Calculated properties

According to bond-order (force field), monoclinic Cd6Te5Se in Cm, #8 (+1.5% biaxial strain in the (010) plane) has a lowest optical phonon at the zone centre (negative if imaginary) of 40.17 cm⁻¹. At the HSE06 level, TaPt2Ag in I4/mmm (on the lattice of HfPt2Ag) shows a lowest optical phonon at the zone centre (negative if imaginary) of 92.51 cm⁻¹. According to PBEsol, IrBiS in P213 (remark: doubtful) has a static dielectric constant of 31. According to r2SCAN, rhombohedral Na2PtI6 in R-3, #148 has a hole mass (harmonic mean over directions) of 0.641 m_e. At the PET-MAD-S 1.6 (machine-learned potential) level, W3VCN in Imm2 (-1.5% biaxial strain in the (010) plane) shows a lowest optical phonon at the zone centre (negative if imaginary) of 105.5 cm⁻¹. According to PBEsol, tetragonal Y2AgGa in P4/mmm, #123 has an elastic Debye temperature of 268.0 K. According to HSE06, tetragonal Hf3Pd in P4/mmm, #123 has a lowest optical phonon at the zone centre (negative if imaginary) of 90.20 cm⁻¹. According to PBEsol, trigonal silver indium ditelluride in P3m1, #156 has a volume of 33 Å³ per atom. In the lab, AgInTe2 (I-42d) shows a volume of 33.02 Å³/atom (diffraction). According to HSE12s, orthorhombic Na4Ag2PSb in Amm2, #38 has a volume of 24 Å³ per atom. According to PBEsol, Li3VS3Se in R3m has an electron effective mass of 2.07 electron masses. At the HSE06 level, CaGaH5 in P21 (+3% biaxial strain in the (001) plane) shows a lowest optical phonon at the zone centre (negative if imaginary) of 32.12 cm⁻¹. At the HSE06 level, TiNb2CN2 in P3m1 (remark: doubtful: the cells may be in different spin or electronic states, so their differences needn't come from the stated change) shows a density of states within about 0.2 eV of the Fermi level of 0.321 states/eV per atom. At the LDA level, double perovskite strontium aluminum tantalate (at 2 GPa) shows a calculated smallest direct gap of 3.670 eV. At the r2SCAN level, tetragonal AgLiAl2Se4 in I-4, #82 shows an electron effective mass of 0.21 electron masses. At the SCAN level, GaB4P4Sb in Imm2 shows a density of states within about 0.2 eV of the Fermi level of 0.019 states/eV per atom. According to r2SCAN, trigonal InGa5Sb6 in P3m1, #156 has a lattice constant a of 4.387 Å, a lattice constant c of 21.50 Å, a density of 5.533 g/cm³ and a mean distance to the nearest neighbour of 2.664 Å. At the HSE12 level, tetragonal Sc2PN in P4/mmm, #123 (at 3 GPa) shows a lowest optical phonon at the zone centre (negative if imaginary) of -199.2 cm⁻¹. At the PET-OMAD-S (machine-learned potential) level, tetragonal GaIn2As2Sb in I-4m2, #119 shows a shear modulus (Hill average) of 22.73 GPa, a Young's modulus (Hill average) of 59.13 GPa, an elastic constant C11 of 83.54 GPa, an elastic constant C12 of 23.80 GPa, an elastic constant C13 of 40.02 GPa and an elastic constant C33 of 70.59 GPa. According to r2SCAN+D3(BJ), tetragonal Ca2SeF2 in I4/mmm, #139 has a highest zone-centre vibration of the computed cell of 406.6 cm⁻¹. At the SCAN+rVV10 level, monoclinic KTlPdClBr3 in Pm, #6 shows an electron effective mass of 0.75 electron masses. At the PBEsol level, tetragonal LuScZnIn in I4/mmm, #139 (-1.5% biaxial strain in the (110) plane) (remark: without LO-TO splitting) shows a highest zone-center phonon of 213 cm⁻¹. According to SevenNet-l3i5 (machine-learned potential), rhombohedral CsAg2YCl6 in R-3, #148 has an elastic constant C44 of 3.40 GPa, a Poisson's ratio (Hill average) of 0.366, a longitudinal speed of sound in a polycrystal of 2.435 km/s, a transverse speed of sound in a polycrystal of 1.120 km/s and an elastic Debye temperature of 114.5 K. According to LDA, monoclinic Ag2B2S3Se in C2, #5 has a volume of 16 Å³ per atom. According to HSE06+BSE, trigonal lithium hexafluorotitanate in P-31m, #162 has a binding energy of the lowest direct exciton of 3.317 eV, an energy of the lowest bright exciton of 4.456 eV and a refractive index at 589 nm with excitons of 1.676.